Simulation summary

* Re3Fe2Co3 (Pm): PBEsol ρ_calc 14.62 g/cm³, mean nearest-neighbor separation 2.479 Å, length of lattice vector a 2.625 Å, b-axis lattice constant 4.145 Å, cell length c 8.840 Å, conventional unit cell angle β 90.01 degrees
* tetragonal PtCoTi4 (No. 123): r²SCAN ρ_calc 8.112 g/cm³, mean nearest-neighbor separation 2.668 Å, length of lattice vector a 3.062 Å, cell length c 9.724 Å, average nearest-neighbor distance at the 12-coordinate Pt site 2.833 Å
* triclinic Mn2VTiS8 (No. 1): r2SCAN+rVV10 ρ_calc 3.493 g/cm³, mean nearest-neighbor separation 2.322 Å, length of lattice vector a 6.634 Å, b-axis lattice constant 6.692 Å, cell length c 10.51 Å
* tetragonal Zn2MnBa2As2O2 (No. 139), AFM, alternating (110) planes: PBEsol ρ_calc 6.364 g/cm³, mean nearest-neighbor separation 2.439 Å
* B2O3-II: r²SCAN ρ_calc 3.089 g/cm³, mean nearest-neighbor separation 1.426 Å, length of lattice vector a 7.824 Å, b-axis lattice constant 4.624 Å, cell length c 4.138 Å, shortest B nearest-neighbor distance 1.378 Å; vs expt.: density = 3.11 g/cm³ (B2O3-II), a = 7.804 Å (powder X-ray diffraction, on the paper's own axes)
* cubic Tl3Lu (No. 221): PBEsol ρ_calc 13.05 g/cm³, mean nearest-neighbor separation 3.285 Å, length of lattice vector a 4.646 Å, average nearest-neighbor distance at the 12-coordinate Lu site 3.285 Å; vs expt.: a = 4.653 Å (diffraction)
* BF2 (Fm-3m): r2SCAN+rVV10 ρ_calc 2.989 g/cm³, mean nearest-neighbor separation 2.065 Å, shortest B nearest-neighbor distance 2.065 Å; vs expt.: BF2 (monoclinic, P21/c): density = 1.92 g/cm³ (calculated from unit cell)
* VRe (R-3m): r²SCAN ρ_calc 13.81 g/cm³, mean nearest-neighbor separation 2.604 Å, length of lattice vector a 2.859 Å, cell length c 12.08 Å, shortest Re nearest-neighbor distance 2.604 Å